Calculated properties

## CSi (I-4m2), +2% equibiaxial strain in (001)
GFN1-xTB (tight binding) results
mean atomic volume: 11.7 Å³ per atom
experiment: unstrained CSi (R3m): volume 10.36 Å³/atom (diffraction)

## ordered Sn0.5Si2.5C (Cm)
MACE-MPA-0 (machine-learned potential) results
mean atomic volume: 16.4 Å³ per atom

## Mn (Im-3m)
DFT (PBE) results
mean atomic volume: 10.7 Å³ per atom
experiment: Mn (I-43m): volume 12.20 Å³/atom (diffraction)

## CaMgO2 (R-3m)
rigid-ion Morse (force field) results
mean atomic volume: 11.5 Å³ per atom

## C2NbSi (P3m1), +1.2% strain applied along the [0001] axis
r2SCAN meta-GGA results
mean atomic volume: 12.3 Å³ per atom

## wurtzite CdSe (P63mc)
DFT (PBE) results
mean atomic volume: 29.9 Å³ per atom
experiment: volume 28.05 Å³/atom (diffraction)

## B2 AgZn, +1% strain applied along the [111] axis
r2SCAN meta-GGA results
mean atomic volume: 15.6 Å³ per atom
experiment: unstrained AgZn (Pm-3m): volume 15.72 Å³/atom (diffraction)

## CoNiSi4Zr2 (Pm)
DFT (PBEsol) results
mean atomic volume: 14.6 Å³ per atom

## O4TiW (Cmmm)
DFT-LDA results
mean atomic volume: 10.5 Å³ per atom

## TiSSe (P-6m2), P-6m2 order with 50% unlike pairs
PBE+D3(BJ) results
mean atomic volume: 19.6 Å³ per atom

## ordered In0.5Ga0.5N (P-4m2)
PET-MAD-S 1.6 (machine-learned potential) results
mean atomic volume: 13.4 Å³ per atom

## Ga4P3N (P-43m)
DFT (PBEsol) results
mean atomic volume: 17.6 Å³ per atom

## CsRb3Se6 (Cm)
MACE-MPA-0 (machine-learned potential) results
remark: doubtful: it relaxed to a cell whose proportions differ from the given one's by over 8%
mean atomic volume: 37.4 Å³ per atom

## Ir2MoSi2Zr (Pmc21), pressure: 2 GPa
CHGNet 0.3.0 (machine-learned potential) results
mean atomic volume: 15.1 Å³ per atom

## Ga3N2P (P3m1)
DFT (PBE) results
mean atomic volume: 14.9 Å³ per atom

## Cr2MoCN2 (Amm2), at 6 GPa
DFT (PBE) results
mean atomic volume: 8.7 Å³ per atom